Calculated properties

When Mg4VO5 (space group R-3m, #166) (temperature: 300) is calculated with r2SCAN+U (remark: without scattering by spins), the largest principal value of the r2SCAN+U BTE lattice thermal conductivity tensor at 300 K is 30.89 W/(m K), the directionally averaged isotopically pure lattice thermal conductivity κ_lat at 300 K from the Boltzmann transport equation with r²SCAN+U is 29.47 W/(m K), the BTE-calculated LTC along the a axis at 300 K using r2SCAN+U is 30.89 W/(m K), the lattice thermal conductivity along the b axis at 300 K (BTE, r2SCAN+U) is 30.89 W/(m K) and the phonon thermal conductivity in the c direction at 300 K from the BTE with r2SCAN+U force constants is 18.82 W/(m K).
We ran r2SCAN on TlSrMg3V3O12 (space group C2/c, #15) and found that its theoretical Eg (direct) is 3.44 eV.
We ran r2SCAN+rVV10 on Cs2Nb(O2)F5 (space group Fmm2) and found that its E_f is -2.9 eV/atom.
We ran HSE06 on LiAlSiS4 (space group Pnma, #62) and found that its theoretical Eg (direct) is 3.01 eV.
We ran r2SCAN on Hf2Ir5InB2 (space group P4/mbm, #127) and found that its density is 16.96 g/cc, its formation energy with respect to competing phases is 86 meV atom⁻¹, its energy of cohesion is 7.06 eV/atom and its total density of states (TDOS) at EF is 0.24 per eV per atom.
We ran HSE06 on BaCaSn (space group Pnma) and found that its magnetization M is 0.0 μ_B/atom.
When Rb5AlO4 (space group Pbca, #61) is calculated with r2SCAN, the density is 3.89 g/cc, the formation energy with respect to competing phases is 7 meV atom⁻¹ and the energy of cohesion is 3.66 eV/atom.
When rhombohedral YOF (space group R-3m, #166) (temperature: 300, grain: 20) is calculated with r2SCAN, the κL along c at 300 K (r2SCAN-BTE) is 5.86 W/(m K).
We ran HSE06 on NiGa12O19 (space group P1) and found that its theoretical energy gap is 3.4 eV.
When a (11-20)-oriented surface of ordered RuSe1.5S0.5 (space group R-3, #148) is calculated with r2SCAN+rVV10 (remark: may be polar), the surface formation energy is 1.6 J/m^2.
We ran r2SCAN on WRe2C (space group P6_3/mmc, #194) and found that its density is 18.44 g/cc, its formation energy with respect to competing phases is 315 meV atom⁻¹, its energy of cohesion is 7.44 eV/atom and its total density of states (TDOS) at EF is 0.48 per eV per atom.
We ran HSE06 on Bi2Zn3O6 (space group I-43m, #217) and found that its atomic volume is 18 Å³ per atom.
When CaAg (space group Cmcm, #63) is calculated with r2SCAN+rVV10, the atomic volume is 26 Å³ per atom. When it is measured, the volume is 27.05 Å³/atom (diffraction).
We ran r2SCAN+rVV10 on a (01-13)-oriented surface of Sb3AsSe5S (space group P3m1, #156) and found that its surface formation energy is 0.3 J/m^2.
When RaBr2 (space group Fm-3m) (gap: G0W0) is calculated with the Bethe-Salpeter equation (on r2SCAN's bands, from G0W0's gap), the theoretical energy of the lowest optically active exciton (with Eg from G0W0) is 6.36 eV.
We ran r2SCAN on KBa3Mn6Ga2As8 (space group P-3m1, #164) and found that its density is 5.12 g/cc, its formation energy with respect to competing phases is 90 meV atom⁻¹, its energy of cohesion is 3.53 eV/atom and its total density of states (TDOS) at EF is 0.26 per eV per atom.